When trigonal C1 Mo1 N1 Ta1 [P3m1] ([0001]–[1-100] shear strain: +3.6%) is calculated with revTPSS, the density of states within about 0.2 eV of the Fermi energy is 0.259 states/eV per atom and the Fermi velocity averaged over the Fermi surface is 3.535 10⁵ m/s.
Experiment gives AgInSe2 (I-42d) a volume of 27.00 Å³/atom (diffraction). We ran CHGNet 0.3.0 (machine-learned potential) on tetragonal silver indium diselenide [I4/mcm] and found that its mean atomic volume is 24.3 A^3/atom.
As measured, MgSiO3 (Pbca) has a volume of 10.43 Å³/atom (diffraction). When orthorhombic magnesium metasilicate [Ibam] is calculated with PBE+D3(BJ), the mean atomic volume is 14.1 A^3/atom.
When rhombohedral Al1 O6 Y3 [R3] is calculated with SevenNet-0 (machine-learned potential), the single-crystal elastic constant C44 is 68.29 GPa, the Poisson's ratio from the Hill-averaged bulk and shear moduli is 0.301, the polycrystalline P-wave velocity is 6.775 km/s, the polycrystalline transverse sound velocity is 3.618 km/s and the ΘD (elastic) is 510.9 K.
We ran WC on monoclinic Ge2 Ni1 Pt5 Si2 [Cm] ((001) biaxial strain, ε = -3%) (remark: doubtful: it includes the strain energy of another functional's geometry) and found that its strain-induced change in total energy is 38.50 meV per atom.
When Fe3NiSb12 [R-3] is calculated with GGA-PBE, the mean atomic volume is 24.0 A^3/atom.
We ran r2SCAN+rVV10 on tetragonal PZT 50/50 [P4mm] (remark: without LO-TO splitting) and found that its highest phonon wavenumber at q = 0 (without LO–TO splitting) is 806 1/cm.
We ran r²SCAN on monoclinic Hf1 N4 Ti1 Zr2 [C2/m] and found that its lattice constant a is 10.55 Å, its length of lattice vector b is 3.174 Å, its c is 5.502 Å, its calculated density is 8.507 g/cc, its avg. NN distance rNN is 2.216 Å and its interaxial angle β in the conventional cell is 99.90 °.
When SiSSe [P3m1] is calculated with optB88-vdW, the polycrystalline shear modulus in the Voigt-Reuss-Hill approximation is 27.82 GPa, the Hill-averaged Young's modulus is 68.73 GPa, the single-crystal elastic constant C11 is 166.9 GPa, the single-crystal elastic constant C12 is 41.50 GPa and the single-crystal elastic constant C13 is 10.83 GPa.
When monoclinic Cd3 Hg1 Se2 Te2 [Pm] is calculated with GGA-PBEsol, the average Hg-site bond length (4 nearest neighbors) is 2.757 Å.
When orthorhombic Be3 O4 Zn1 [Amm2] (+2.25% [010] uniaxial strain) is calculated with r²SCAN, the conduction-band effective mass is 0.47 mₑ.
When rhombohedral Bi1 Se1 Te1 Tl1 [R3m] ((0001) biaxial strain, ε = -1%) is calculated with revPBE, the computed band gap is 0.29 eV.